DFT results

According to PET-OMat-S (machine-learned potential), the calcium lead hafnium oxide Ca2PbHfO6 (space group No. 87) has a volume of 14 Å³ per atom.

Experimentally, CuCNS (Pbca) has a volume of 16.53 Å³/atom (diffraction). At the r2SCAN level, 2H beta-CuCNS shows a volume of 17 Å³ per atom.

At the WC level, cadmium diphosphide (space group No. 98) (+1.5% shear, axes [110] and [001]) shows a mean electron mass of 0.33 electron masses.

According to PBEsol, Co4BC (space group I422) (remark: doubtful) has a density of states within about 0.2 eV of the Fermi level of 1.011 states/eV per atom.

At the PBE0@PBE level, lanthanum yttriate (space group No. 156) (under 7.5 GPa pressure) shows a calculated smallest direct gap of 6.948 eV.

At the r2SCAN+D3(BJ) level, the cadmium tin oxide CdSnO2 (space group No. 129) shows a volume of 16 Å³ per atom.

At the PBE+D3 level, ordered In0.5Al0.5Sb (space group No. 160) shows a shear modulus (Hill average) of 24.54 GPa, a Young's modulus (Hill average) of 62.43 GPa, an elastic constant C11 of 82.69 GPa, an elastic constant C12 of 29.34 GPa and an elastic constant C13 of 24.38 GPa.

According to PBEsol, Ge2Si2C (space group R3m) (-3% biaxial strain in the (0001) plane) (remark: doubtful) has an energy relative to the unstrained cell of 16.72 meV/atom.

According to PBE, the ruthenium cobalt nickel silicide RuCo2NiSi8 (space group No. 10) ((100) plane strained biaxially by -2.4%) has a longest distance from Co to its first shell of neighbours of 2.326 Å and a strain normal to the (100) plane of 3.116 %.

According to HSE06@PBE, ordered In0.4Ga0.2Al0.4P (space group No. 8) ((001) plane strained biaxially by -3%) has a calculated smallest direct gap of 2.341 eV.

At the PW91 level, L12 AuAg3 (space group No. 221) shows a density of states within about 0.2 eV of the Fermi level of 0.273 states/eV per atom, a shear modulus (Hill average) of 27.51 GPa, a Young's modulus (Hill average) of 75.47 GPa, an elastic constant C11 of 116.0 GPa, an elastic constant C12 of 89.36 GPa and an elastic constant C44 of 44.51 GPa.

According to PBEsol, Fe2Mo intermetallic (space group No. 194) (remark: doubtful) has a net moment of 0.4 μB per atom.